{"compound": "orthorhombic potassium strontium antimonide (KSrSb)", "space_group": "#62", "method": "DFT (PBE)", "calculated energy gap [eV]": 1.33}
{"compound": "monoclinic LiAsSe2", "space_group": "#14", "method": "HSE06 hybrid DFT", "calculated energy gap [eV]": 2.53, "lab value": "LiAsSe2 (Cc): band gap = 1.11 eV (powder)"}
{"compound": "tetragonal cobalt chloride (Co3Cl)", "space_group": "#139", "method": "DFT (PBE)", "calculated energy gap [eV]": 0.00}
{"compound": "rhombohedral rubidium fluoride (RbF3)", "space_group": "#166", "method": "HSE06 hybrid DFT", "calculated energy gap [eV]": 4.44}
{"compound": "orthorhombic titanium technetium oxide (TiTcO4)", "space_group": "#65", "method": "r2SCAN+U", "calculated energy gap [eV]": 1.05}
{"compound": "TiW4C5", "space_group": "P63/mmc", "system": "no spin", "method": "DFT (PBE)", "calculated energy gap [eV]": 0.00}
{"compound": "tetragonal ordered TlIn0.5Al0.5Se2", "space_group": "#121", "method": "HSE06 hybrid DFT", "calculated energy gap [eV]": 1.12}
{"compound": "rhombohedral sodium magnesium cadmium phosphide (NaMgCd3P3)", "space_group": "#166", "method": "r2SCAN meta-GGA", "calculated energy gap [eV]": 0.64}
{"compound": "cubic calcium gold antimonide (CaAuSb)", "space_group": "#216", "method": "DFT (PBE)", "calculated energy gap [eV]": 0.00}
{"compound": "tetragonal Mg4P2Te", "space_group": "#119", "method": "HSE06 hybrid DFT", "calculated energy gap [eV]": 2.52}
{"compound": "monoclinic MoSCl3", "space_group": "#15", "method": "DFT (PBE)", "calculated energy gap [eV]": 1.06}
{"compound": "monoclinic CuZnO(PO4)", "space_group": "#12", "method": "r2SCAN meta-GGA", "calculated energy gap [eV]": 0.39}
{"compound": "tetragonal potassium indium telluride (KInTe2)", "space_group": "#140", "method": "HSE06 hybrid DFT", "calculated energy gap [eV]": 1.81}
{"compound": "tetragonal intermetallic IrPb2", "space_group": "#139", "method": "DFT (PBE)", "calculated energy gap [eV]": 0.00}
{"compound": "PbMgP2S6", "space_group": "R3", "method": "HSE06 hybrid DFT", "calculated energy gap [eV]": 3.07}
{"compound": "monoclinic Sb2Te3 (diantimony tritelluride)", "space_group": "#12", "method": "r2SCAN+D4", "calculated energy gap [eV]": 0.42, "lab value": "Sb2Te3 (tetradymite, R-3m): band gap = 0.3 eV (298 K)"}